Simulation summary

- Ca$_2$GeO$_4$ in P$\bar{3}$m1: MACE-MPA-0 (machine-learned potential) volume 14.4 Å3/atom [measured: Ca2GeO4 (Pnma): volume = 14.46 Å³/atom (295 K, diffraction)]
- Al$_3$Cu$_2$ in P$\bar{3}$m1: MACE-MPA-0 (machine-learned potential) volume 14.8 Å3/atom